compound  symmetry  system  measured  theory  remark  highest optical phonon frequency at Γ [cm⁻¹]
sodium bromide  P42/mnm  -  NaBr (Fm-3m): highest zone-centre phonon 135 cm⁻¹ (film, far-infrared transmission)  PBEsol  without LO-TO splitting  186
Bi2Cl2STe  P3m1  uniaxially strained by +2% along [0001]  -  LDA  without LO-TO splitting  256
CdHg3S3Se  R3m  -  -  PET-OMAD-S (machine-learned potential)  without LO-TO splitting  279
SrLa2S2H4  I4/mmm  on the lattice of SrAc2S2H4  -  SevenNet-0 (machine-learned potential)  without LO-TO splitting  864
InTa3  P4/mmm  under biaxial strain of +2.4% in the (100) plane  -  PET-MAD-S 1.6 (machine-learned potential)  without LO-TO splitting  164
CoFBr  P21/m  on the lattice of CoFCl  -  r2SCAN+rVV10  without LO-TO splitting  380
AlSnTi6  P4/mmm  -  -  PET-OMAD-S (machine-learned potential)  without LO-TO splitting  302
RbICl2  P63/mmc  on the lattice of KICl2  -  MACE-MPA-0 (machine-learned potential)  without LO-TO splitting  331
Au2BaSeSiTe3  Cm  -  -  PBEsol  without LO-TO splitting  376
AgSSeY  P3m1  under biaxial strain of -0.5% in the (0001) plane  -  r²SCAN  without LO-TO splitting  328
MgNi2Si2Y  P-3m1  -  -  PBEsol  without LO-TO splitting  367
MgV2Te4  C2/m  -  -  r²SCAN  without LO-TO splitting  259
Zr2PbAsTe2  P-4m2  -  -  LDA  without LO-TO splitting  209
BCoLaN  P4/nmm  -  -  HSE06  without LO-TO splitting  928
Sn3PtS6Se2  P3m1  -2.4% uniaxial strain along [11-20]  -  PET-OMat-S+D3(BJ) (machine-learned potential)  without LO-TO splitting  356
CdIrSr2  Cm  under biaxial strain of +0.75% in the (001) plane  -  PBEsol  without LO-TO splitting  176
Al10TaW  P312  -  -  EAM (force field)  without LO-TO splitting  285
Bi2HfO6Sr  R3  -  -  r²SCAN  without LO-TO splitting  631
BiMg2P3Si2  C2  -  -  PET-OMat-S (machine-learned potential)  without LO-TO splitting  448
Li7O2Cl3  I4/mmm  -  -  PBEsol  without LO-TO splitting  599
BaCdIn3  I-4m2  uniaxially strained by +1% along [100]  -  PBEsol  without LO-TO splitting  161
RbTlSe  R3m  -  -  HSE12s+SOC  without LO-TO splitting  132
Al3Co2Ni  P4/mmm  -  -  r²SCAN  without LO-TO splitting  403
Hf3O8Sn  C2/m  -  -  HSE06  without LO-TO splitting  793
CdHgSe2  Pmc21  -  -  AM05  without LO-TO splitting  193
NbRh  P4/mmm  under biaxial strain of -0.8% in the (100) plane  -  HSE06  without LO-TO splitting  231
Ba2O6RhV  Fm-3m  -  -  HSE06  without LO-TO splitting  757
Au3W  P63/mmc  -  -  PET-OMat-S (machine-learned potential)  without LO-TO splitting  157
ClFILu  R3m  -  -  r2SCAN+D3(BJ)  without LO-TO splitting  350
GaInN6Sc4  C2/m  -  -  r²SCAN  without LO-TO splitting  639
As3Ga2In2Sb  P3m1  -  -  r²SCAN  without LO-TO splitting  250
gamma-TiCu  P4/nmm  +1.2% biaxial strain in the (100) plane  -  EAM (force field)  without LO-TO splitting  266